DFT results

PET-OMAD-S (machine-learned potential) run on GeSi7 in Pmm2, +4.5% shear strain between [100] and [010] (remark: without LO-TO splitting) finished: highest-frequency Γ mode without LO–TO splitting = 499 cm^-1
SevenNet-0 (machine-learned potential) run on intermetallic Zr3Sn in Fm-3m, cubic, +1.5% uniaxial strain along [111] (remark: without LO-TO splitting) finished: highest-frequency Γ mode without LO–TO splitting = 145 cm^-1
PBE run on SnSi4C5 in P3m1, trigonal, +1% biaxial strain in the (11-20) plane (remark: without LO-TO splitting) finished: highest-frequency Γ mode without LO–TO splitting = 882 cm^-1
PBEsol+D3(BJ) run on CdZnAsCl in R3m, rhombohedral (remark: without LO-TO splitting) finished: highest-frequency Γ mode without LO–TO splitting = 258 cm^-1
SevenNet-0 (machine-learned potential) run on lithium zinc fluoride LiZnF3 in Pnma, orthorhombic (remark: without LO-TO splitting) finished: highest-frequency Γ mode without LO–TO splitting = 474 cm^-1
PBE run on In4TeSeS2, 2D sheet (remark: without LO-TO splitting) finished: highest-frequency Γ mode without LO–TO splitting = 272 cm^-1
MACE-MPA-0 (machine-learned potential) run on Zr4ZnPbC2 in P-6m2 (remark: without LO-TO splitting) finished: highest-frequency Γ mode without LO–TO splitting = 447 cm^-1
PBEsol run on intermetallic RbLi4La in P6/mmm, hexagonal, -2% uniaxial strain along [0001] (remark: without LO-TO splitting) finished: highest-frequency Γ mode without LO–TO splitting = 314 cm^-1
EAM (force field) run on intermetallic PdAu in R-3m, rhombohedral, +2.4% biaxial strain in the (0001) plane, other dimensions held (remark: without LO-TO splitting) finished: highest-frequency Γ mode without LO–TO splitting = 152 cm^-1
MACE-MPA-0 (machine-learned potential) run on scandium yttrium aluminum oxide ScYAl2O6 in P4/mmm, tetragonal (remark: without LO-TO splitting) finished: highest-frequency Γ mode without LO–TO splitting = 841 cm^-1
PBEsol run on rock-salt HfN in Fm-3m, -1.5% biaxial strain in the (001) plane (remark: without LO-TO splitting) finished: highest-frequency Γ mode without LO–TO splitting = 556 cm^-1
rev-vdW-DF2 run on 1T-titanium diselenide in P-3m1, trigonal, +2% biaxial strain in the (0001) plane, other dimensions held (remark: without LO-TO splitting) finished: highest-frequency Γ mode without LO–TO splitting = 282 cm^-1
PBEsol run on lanthanum nickel germanide LaNi2Ge2 in I4/mmm, tetragonal (remark: without LO-TO splitting) finished: highest-frequency Γ mode without LO–TO splitting = 244 cm^-1
r2SCAN run on zirconium tin telluride ZrSnTe in P4/nmm, tetragonal (remark: without LO-TO splitting) finished: highest-frequency Γ mode without LO–TO splitting = 211 cm^-1
LDA run on silver bismuth gallium oxide Ag2BiGaO4 in P-3m1, trigonal (remark: without LO-TO splitting) finished: highest-frequency Γ mode without LO–TO splitting = 653 cm^-1
LDA run on Ga2TeSe in P-6m2, hexagonal (remark: without LO-TO splitting) finished: highest-frequency Γ mode without LO–TO splitting = 300 cm^-1
SevenNet-0 (machine-learned potential) run on HfZrGe2O8 in C222, orthorhombic (remark: without LO-TO splitting) finished: highest-frequency Γ mode without LO–TO splitting = 838 cm^-1
PBEsol run on tetragonal stannous fluoride, -1% biaxial strain in the (001) plane (remark: without LO-TO splitting) finished: highest-frequency Γ mode without LO–TO splitting = 415 cm^-1
CHGNet 0.3.0 (machine-learned potential) run on intermetallic WMo in Cmmm, orthorhombic, +3% biaxial strain in the (010) plane (remark: without LO-TO splitting) finished: highest-frequency Γ mode without LO–TO splitting = 128 cm^-1
PBE run on Si in Ia-3, +2% biaxial strain in the (001) plane (remark: without LO-TO splitting) finished: highest-frequency Γ mode without LO–TO splitting = 430 cm^-1 [lab value: unstrained Si (Fd-3m): highest zone-centre phonon = 520 cm⁻¹ (Raman scattering)]
PBE run on intermetallic RuAl2 in I4/mmm, tetragonal, at 10 GPa (remark: without LO-TO splitting) finished: highest-frequency Γ mode without LO–TO splitting = 467 cm^-1
PET-MAD-S 1.6 (machine-learned potential) run on platinum silicide Pt2Si3 in P63/mmc, hexagonal, +2.4% biaxial strain in the (0001) plane (remark: without LO-TO splitting) finished: highest-frequency Γ mode without LO–TO splitting = 333 cm^-1
PET-MAD-S 1.6 (machine-learned potential) run on intermetallic AgCuPdIn in F-43m, cubic (remark: without LO-TO splitting) finished: highest-frequency Γ mode without LO–TO splitting = 171 cm^-1
PBE run on WC-type molybdenum phosphide (remark: without LO-TO splitting) finished: highest-frequency Γ mode without LO–TO splitting = 398 cm^-1 [lab value: highest zone-centre phonon = 409 cm⁻¹ (single crystal, Raman at room temperature)]